First-principles data

Q: What does HISS give for tetragonal DyCuPb (P4/nmm, #129) (remark: doubtful: the cells may be in different spin or electronic states, so their differences needn't come from the stated change)?
A: The magnetic moment per atom is 1.7 μ_B/atom.

Q: What does r²SCAN give for trigonal SrCuO₆I (P3̄1c, #163) ((0001)-plane biaxial strain: -2%)?
A: The atomic volume is 13 Å³/atom.

Task: estimate the PET-OMat-S (machine-learned potential) result for orthorhombic Sc₃PtGaAl₂SnGe (Ima2, #46) (remark: without LO-TO splitting).
Answer: maximum zone-center phonon frequency (no LO-TO splitting) 330 cm^-1

Q: What does GGA-PBEsol give for trigonal ordered Mg₀.₂₅Cd₀.₂₅Hg₀.₅Se (P3m1, #156) ((0001)-plane biaxial strain: -2%)?
A: The E(ε) − E(0) is 5.886 meV atom⁻¹ and the mean biaxial stress (tension positive) is -1.620 GPa.

Task: estimate the rVV10 result for Zn2Pd6B (Fm-3m).
Answer: electronic density of states near the Fermi level (within about 0.2 eV) 0.503 states/eV per atom

Q: What does GGA-PBEsol give for hexagonal Nb₄LiAlC₂ (P6̄m2, #187) (with the lattice vectors of Nb₄ZnAlC₂)?
A: The electronic density of states near the Fermi level (within about 0.2 eV) is 0.593 states/eV per atom.

Task: estimate the r2SCAN+D3(BJ) result for triclinic C₁₆H₂₂O₈ (P1̄, #2) (at 2 GPa).
Answer: atomic volume 8 Å³/atom
Experimentally, C16H22O8 (P-1) at ambient pressure has a volume of 9.77 Å³/atom (293 K, diffraction).

Q: What does rVV10 give for triclinic C₈H₁₂P₄ (P1̄, #2)?
A: The atomic volume is 12 Å³/atom.

Q: What does PET-OMat-S (machine-learned potential) give for orthorhombic Co₅Pd₃ (Pmm2, #25)?
A: The E_form is 0.1 eV atom⁻¹.

Q: What does MACE-MPA-0 (machine-learned potential) give for trigonal VNb₃C₂N₂ (P3m1, #156)?
A: The elastic modulus C44 is 65.88 GPa, the νH is 0.352, the polycrystalline P-wave velocity is 7.802 km/s, the polycrystalline shear wave velocity is 3.726 km/s and the Debye temperature from elastic constants is 564.1 K.

Q: What does rev-vdW-DF2 give for 2H-stannic sulfide (P3̄m1, #164)?
A: The theoretical direct gap Eg,dir is 1.554 eV.
As measured, it has a smallest direct gap of 2.88 eV (CdI2 type, single crystal, forbidden direct transitions, optical absorption).

Task: estimate the PBEsol+SOC result for tetragonal SmAgAuGa₂ (P4/nmm, #129).
Answer: magnetic moment per atom 1.2 μ_B/atom

Q: What does r²SCAN give for tetragonal ordered CaAl₀.₅Ga₀.₅N (I4̄m2, #119)?
A: The density is 3.549 g/cc, the mean distance to the closest neighbouring atom is 2.027 angstrom, the unit-cell parameter a is 7.110 angstrom and the lattice parameter c is 15.17 angstrom.

Q: What does vdW-DF2 give for monoclinic VPtSe₃Te (Pm, #6)?
A: The electronic density of states near the Fermi level (within about 0.2 eV) is 0.209 states/eV per atom, the spin polarization near EF is 37.20 % and the maximum site-projected spin moment is 1.230 μB.

Task: estimate the GGA-PBEsol result for cubic GeHfO₃ (Pm3̄m, #221) (at 12 GPa) (remark: doubtful).
Answer: hole effective mass mh* harmonically averaged over directions 1.593 m_e

Task: estimate the LDA (VWN) result for rhombohedral CsTmS₂ (R3̄m, #166) ((0001)-plane biaxial strain: +2%).
Answer: theoretical energy gap 0.0 eV

Q: What does GGA-PBEsol give for trigonal BaScRhO₆ (P312, #149)?
A: The E_form is -1.7 eV atom⁻¹.

Q: What does mBEEF give for rhombohedral TlSbTe₂ (thallium antimony ditelluride) (R3̄m, #166) (at 1.5 GPa)?
A: The atomic volume is 32 Å³/atom.
Experiment gives TlSbTe2 (R-3m) at ambient pressure a volume of 32.93 Å³/atom (diffraction).

Q: What does r2SCAN+D3(BJ) give for rhombohedral CS₁₄ (R3̄m, #166) (at 6 GPa)?
A: The theoretical energy gap is 2.3 eV.

Q: What does HSE give for orthorhombic Ti₂Ag (Cmcm, #63) (remark: doubtful: it includes the strain energy of another functional's geometry)?
A: The configurational energy (I4/mmm ordering taken as zero) is 140.8 meV atom⁻¹.

Q: What does rev-vdW-DF2 give for TiMoSe4 (P2/m)?
A: The ⟨d⟩ from the Mo site to its 6 NNs is 2.559 angstrom.

Q: What does r²SCAN give for YRu3AlSn (P63/mmc) (+2.4% biaxial strain in the (0001) plane)?
A: The out-of-plane strain ε⊥ for the (0001) orientation is -1.659 %.

Q: What does GW (G0W0 from HSE06) give for trigonal ordered K₀.₅Na₀.₅Zn₀.₅Cd₀.₅Sb₀.₅As₀.₅ (P3m1, #156)?
A: The theoretical energy gap is 1.0 eV.

Task: estimate the r2SCAN+D3(BJ) result for rhombohedral Bi₂Se₂Te (R3m, #160) (+3% biaxial strain in (0001), no Poisson relaxation).
Answer: theoretical direct gap Eg,dir 0.576 eV
In the lab, unstrained Bi2Se2Te (alloy, R-3m) shows a band gap of 0.25 eV (ARPES at 10-80 K).

Task: estimate the GGA-PBEsol result for orthorhombic Cs₃AuGe₄ (Pmmn, #59) (-0.5% uniaxial deformation along [010]).
Answer: effective mass of electrons 0.91 m_e

Q: What does GGA-PBEsol give for cubic TiCo₅ (F4̄3m, #216) (remark: doubtful)?
A: The E_form is -0.1 eV atom⁻¹.

Q: What does HSE give for NiTe2O6F2 (P-3)?
A: The magnetic moment per atom is 0.2 μ_B/atom.

Task: estimate the HISS result for orthorhombic PbSnS₂ (Amm2, #38) (+2% biaxial strain in (001), no Poisson relaxation) (remark: doubtful: the k-points may have missed a band edge, or a crossing of bands).
Answer: theoretical energy gap 1.6 eV
As measured, unstrained PbSnS2 (Pnma) has an optical gap of 1.05 eV.

Task: estimate the SG4 result for CaInSn (P63/mmc).
Answer: E_form -0.5 eV atom⁻¹

Q: What does evGW0@PBEsol give for tetragonal Mg₂KAlTe₄ (I4̄2m, #121)?
A: The theoretical direct gap Eg,dir is 3.062 eV.

Q: What does MACE-MPA-0 (machine-learned potential) give for Mn4PAs3 (Pm) (remark: without LO-TO splitting)?
A: The maximum zone-center phonon frequency (no LO-TO splitting) is 323 cm^-1.

Q: What does BEEF-vdW give for 4Hc-tantalum(IV) selenide (P6₃mc, #186)?
A: The electronic density of states near the Fermi level (within about 0.4 eV) is 0.660 states/eV per atom.